At the PBE level, Si2GeSn [P3m1, No. 156] (+2.25% uniaxial strain along [11-20]) shows a lattice constant a of 4.122 Å, a lattice constant c of 6.782 Å, a density of 4.062 g/cm³, a mean distance to the nearest neighbour of 2.490 Å, a shortest distance from Sn to its first shell of neighbours of 2.569 Å and a longest distance from Sn to its first shell of neighbours of 2.631 Å. At the HSEsol level, SrTiO3 [Amm2, No. 38] (-2% biaxial strain in the (010) plane) shows a theoretical band gap of 3.42 eV. In experiments on unstrained SrTiO3 (cubic perovskite, Pm-3m), the band gap is 3.3 eV (indirect, approximate). According to LDA, SnSe2 [Fd-3m, No. 227] has a volume of 25.6 Å³ per atom. Experiment gives SnSe2 (P-3m1) a volume of 25.64 Å³/atom (diffraction). According to LDA, In2O [Pn-3m] has a volume of 20.5 Å³ per atom. According to PBEsol, TiSiC2 [P3m1, No. 156] (+0.8% biaxial strain in the (11-20) plane) has a lattice constant a of 3.261 Å, a lattice constant c of 5.093 Å, a density of 3.564 g/cm³, a mean distance to the nearest neighbour of 1.920 Å, a shortest distance from C to its first shell of neighbours of 1.888 Å and a longest distance from C to its first shell of neighbours of 2.118 Å. At the PBE level, Ni6MoSi6 [P6/mmm, No. 191] (+2.4% biaxial strain in the (0001) plane, other dimensions held) (remark: without LO-TO splitting) shows a highest zone-center phonon of 435 cm⁻¹. At the HSE06 level, CuPt-ordered Ga2PAs [R3m, No. 160] shows a theoretical band gap of 1.93 eV. Experimentally, Ga2PAs (alloy, F-43m) has a band gap of 2.0 eV (300 K). According to r2SCAN+rVV10, Mg3SSeTe [P3m1, No. 156] (+1% uniaxial strain along [11-20], other dimensions held) has an electron effective mass of 0.23 electron masses. According to PET-OMat-S (machine-learned potential), TiTa4NbC6 [P3m1] has a shear modulus (Hill average) of 177.7 GPa, a Young's modulus (Hill average) of 444.7 GPa, an elastic constant C11 of 527.8 GPa, an elastic constant C12 of 172.4 GPa, an elastic constant C13 of 199.3 GPa and an elastic constant C33 of 487.8 GPa. According to PBEsol, cubic PbVO3 [Pm-3m, No. 221] has a density of states within about 0.2 eV of the Fermi level of 0.381 states/eV per atom, a spin polarisation near the Fermi level of 18.56 % and a largest spin moment on one atom of 0.310 μB. At the r2SCAN level, gamma''-FeN (+1.5% biaxial strain in the (001) plane) (remark: without LO-TO splitting) shows a highest zone-center phonon of 654 cm⁻¹. At the LDA level, In4PSb3 [Pmm2] (remark: without LO-TO splitting) shows a highest zone-center phonon of 300 cm⁻¹. According to optB88-vdW, FeCoSi4 [R-3m, No. 166] has a density of states within about 0.2 eV of the Fermi level of 0.606 states/eV per atom. According to PBEsol, hexagonal ZnTe [P63mc, No. 186] has a volume of 28.0 Å³ per atom. Experiment gives it a volume of 27.59 Å³/atom (diffraction). According to SCAN, Ga2AlP3 [Imm2] (remark: doubtful: it includes the strain energy of another functional's geometry) has an energy relative to the Cm order with 39% unlike pairs of 0.657 meV/atom. At the rigid-ion Morse (force field) level, SrSnO3 [P4/mbm, No. 127] shows a volume of 13.4 Å³ per atom. In the lab, SrSnO3 (Pnma) shows a volume of 13.13 Å³/atom (diffraction). According to PBE+D3, a two-dimensional (2D) nanosheet of GeS (+0.75% uniaxial strain along a shortest lattice vector) has an ionization energy of 5.11 eV. At the MACE-MPA-0 (machine-learned potential) level, Sr2RuNbO6 [P4/mmm, No. 123] (remark: without LO-TO splitting) shows a highest zone-center phonon of 586 cm⁻¹. At the PBE level, CaIn [Pm-3m, No. 221] shows a lattice constant a of 3.870 Å, a density of 4.438 g/cm³ and a mean distance to the nearest neighbour of 3.352 Å. When CaIn (Pm-3m) is measured, a = 3.856 Å (CsCl type). At the PBE level, Ga2InN3 [P63mc, No. 186] shows a volume of 13.2 Å³ per atom. At the PBEsol level, SiO2 [Pna21] (+2.4% uniaxial strain along [001]) (remark: doubtful) shows a lattice constant b of 7.022 Å. At the LDA level, Ti2SiGe [Pmmm, No. 47] shows a lowest optical phonon at the zone centre (negative if imaginary) of 82.99 cm⁻¹. At the SevenNet-l3i5+D3(BJ) (machine-learned potential) level, BiSbTe2 [P3m1, No. 156] (+2.4% biaxial strain in the (0001) plane) shows a volume of 33.0 Å³ per atom. At the PBEsol level, Sn2GeSiO8 [C2, No. 5] (-0.5% biaxial strain in the (001) plane) shows a longest distance from Si to its first shell of neighbours of 1.640 Å and a strain normal to the (001) plane of 0.205 %. According to SevenNet-0 (machine-learned potential), orthorhombic OsB2 [Pmmn, No. 59] (at 12 GPa) has a volume of 9.0 Å³ per atom. In the lab, OsB2 (Pmmn) at ambient pressure shows a volume of 9.14 Å³/atom (diffraction). At the LDA level, CdGeP2 [R3m] (+3% biaxial strain in the (0001) plane, other dimensions held) (remark: doubtful) shows a mean Fermi velocity of 3.526 10⁵ m/s. At the PBE level, Mg2C2O3Te3 [C2, No. 5] shows a theoretical band gap of 1.24 eV. At the PBE level, PdIn [Pm-3m, No. 221] shows a bulk modulus of 112 GPa. According to PET-OMat-S (machine-learned potential), Pb2ZnSe2Te [Immm, No. 71] has a volume of 27.8 Å³ per atom. At the HSE06 level, Sc2AlIn3N6 [C2/m, No. 12] shows a theoretical band gap of 3.05 eV. According to LDA, AlSb [F-43m] (-1% uniaxial strain along [111]) has a volume of 28.3 Å³ per atom. In the lab, unstrained AlSb (F-43m) shows a volume of 28.86 Å³/atom (diffraction). At the HSE06 level, Hf3ZrS6Se2 [Pm] shows a theoretical band gap of 1.31 eV.